First-principles data

Calculations on orthorhombic EuP6N12H4 (space group Fmm2) with DFT-r2SCAN yield a volume of 10.7 Å^3/atom.

With r2SCAN+rVV10, we obtain for Y3In2Te6 (space group C2/m) a volume of 33.9 Å^3/atom.

With DFT-r2SCAN, we obtain for tetragonal LaCo9Ge4 (space group I4/mcm) a volume of 13.4 Å^3/atom.

Calculations on triclinic C14H26CoO20S2 (space group P-1) with r2SCAN+U+rVV10 yield a volume of 9.0 Å^3/atom.

With DFT-r2SCAN, we obtain for Ba2SrZn (space group P4mm) a volume of 46.8 Å^3/atom.

Calculations on tetragonal LaAlSn (space group I4_1md) with DFT-r2SCAN yield a volume of 27.0 Å^3/atom.

Calculations on Rb2Nd(NO3)5·4H2O (space group Cc) with DFT-r2SCAN yield a volume of 12.2 Å^3/atom.

With DFT-r2SCAN, we obtain for Zr6CuC4 (space group Cmcm) a volume of 15.0 Å^3/atom.

Calculations on monoclinic YAu2Te3 (space group C2/m) with r2SCAN+rVV10 yield a volume of 28.6 Å^3/atom.

Calculations on LiNiScF6 (space group P42nm) with r2SCAN+U yield a volume of 11.4 Å^3/atom.

With DFT-r2SCAN, we obtain for rhombohedral CsIO3 (space group R3m) a volume of 20.6 Å^3/atom. In the lab, it shows a volume of 20.37 Å³/atom (296 K, diffraction).

Calculations on NaLaTe2O6 (space group C2/c) with DFT-r2SCAN yield a volume of 15.1 Å^3/atom.

With DFT-r2SCAN, we obtain for tetragonal Ce3Re2N6 (space group I4/mmm) a volume of 13.3 Å^3/atom.

With r2SCAN+U, we obtain for monoclinic CsLiPuO3 (space group P2_1/m) a volume of 18.1 Å^3/atom.

With r2SCAN+U, we obtain for tetragonal La2MnAlO6 (space group P4/mmm) a volume of 11.4 Å^3/atom.

Calculations on orthorhombic MgAuZn4 (space group Cmcm) with DFT-r2SCAN yield a volume of 16.2 Å^3/atom.

With DFT-r2SCAN, we obtain for cubic RhPdCuIn (space group F-43m) a volume of 14.9 Å^3/atom.

With DFT-r2SCAN, we obtain for monoclinic Ca8MgRh2 (space group C2/m) a volume of 31.6 Å^3/atom.

With DFT-r2SCAN, we obtain for Ti5Ru (space group P4/mmm) a volume of 16.4 Å^3/atom.

Calculations on tetragonal MgFeIr6 (space group P4/mmm) with DFT-r2SCAN yield a volume of 14.1 Å^3/atom.

With DFT-r2SCAN, we obtain for tetragonal Sc2HfZn (space group P4/mmm) a volume of 20.9 Å^3/atom.

With DFT-r2SCAN, we obtain for tetragonal ordered Sr0.5Ca0.5F2 (space group I4_1/amd) a volume of 14.8 Å^3/atom.

Calculations on tetragonal SmIr2Ge2 (space group P4/nmm) with DFT-r2SCAN yield a volume of 18.0 Å^3/atom.

With DFT-r2SCAN, we obtain for tetragonal Ba2Zn4In3Ge (space group P-4m2) a volume of 24.7 Å^3/atom.

With DFT-r2SCAN, we obtain for monoclinic Mg5Zn2Ga5 (space group C2/m) a volume of 18.4 Å^3/atom.

With DFT-r2SCAN, we obtain for rhombohedral Hf3Co7Ni2 (space group R-3m) a volume of 13.1 Å^3/atom.

Calculations on LaAlBi2 (space group P6/mmm) with r2SCAN+rVV10 yield a volume of 29.6 Å^3/atom.

Calculations on hexagonal GeI2 (space group P6_3mc) with r2SCAN+rVV10 yield a volume of 35.6 Å^3/atom. When GeI2 (P-6m2) is measured, the volume is 32.94 Å³/atom (diffraction).

Calculations on cubic Ca5Pd6Ge6 (space group Im-3m) with DFT-r2SCAN yield a volume of 19.9 Å^3/atom. Experimentally, it has a volume of 19.88 Å³/atom (293 K, diffraction).

Calculations on tetragonal CsScCl2F2 (space group P4/mmm) with r2SCAN+rVV10 yield a volume of 24.1 Å^3/atom.

Calculations on Au5Zn6 (space group Immm) with DFT-r2SCAN yield a volume of 16.3 Å^3/atom.

With r2SCAN+U, we obtain for monoclinic BiVO3 (space group P2_1/c) a volume of 12.0 Å^3/atom.